FeGe2Mn3(010) surface (space group Ibam, orthorhombic), nonmagnetic calculation | r2SCAN+rVV10 | surface energy 1.59 J/m²
Y2TeSe2 (space group Immm), (103) surface | r2SCAN+rVV10 | surface energy 0.59 J/m²
Ba4BiS2 (space group Cmcm, orthorhombic) | DFT-LDA | density 5.41 g/cm³ | energy above competing phases 49 meV/atom | states at Fermi level 0.72 per eV per atom
Cd2TeS (space group Cm) | r2SCAN+rVV10 | theoretical band gap 0.96 eV
HfO6Si2 (space group Ibam, orthorhombic) | HSE06 hybrid DFT | theoretical least direct gap 7.01 eV
Li5TiP3 (space group P21/c) | HSE06 hybrid DFT | energy of formation -0.87 eV per atom
monoclinic Cu2GeS3 | HSE06 hybrid DFT | theoretical least direct gap 1.19 eV | theoretical band gap with spin-orbit coupling 1.18 eV [experiment: band gap 1.59 eV (exciton photoluminescence)]
CaV2O6 (space group C2/m), (20-1) surface | the study of adsorption in HSE06+D4 (starting from r2SCAN's structures) | adsorption energy of OH by HSE06+D4 2.25 eV
Hg2Sn3Sr3(010) surface (space group Cmcm, orthorhombic) | RPBE | adsorption energy of H by RPBE 0.04 eV
K2U7O22 (space group Pbam) | r2SCAN meta-GGA | density 7.00 g/cm³ | energy above competing phases 9 meV/atom | cohesive energy 6.48 eV/atom
GeMg2O4 (space group Fd-3m, cubic), oxygen self-interstitial (O(i)) | the study of a defect (r2SCAN, against HSE06's band edges) | defect's formation energy in mid-gap, under the growth that favours it 3.99 eV | interstitial's formation energy in mid-gap, from its element 2.89 eV
CaMnNaO4 (space group Pnma, orthorhombic) | r2SCAN+U | largest atomic moment 1.55 μB | magnetisation 0.00 T | lead of parallel spins over the best other order -2 meV per magnetic atom
CoMnP2(110) surface (space group Pmc21, orthorhombic) | r2SCAN meta-GGA | surface energy 1.26 J/m²
BaHgO2 (space group R-3m, rhombohedral) | r2SCAN meta-GGA | energy of formation -1.78 eV per atom
AgInCr4S8 (space group F-43m) | r2SCAN meta-GGA | largest atomic moment 2.78 μB | magnetisation 0.52 T | lead of parallel spins over the best other order 5 meV per magnetic atom
In6MoO12 (space group R-3, rhombohedral), palladium-on-indium substitution (Pd(In)) | r2SCAN, against HSE06's band edges | defect's acceptor level, above the valence-band top 2.66 eV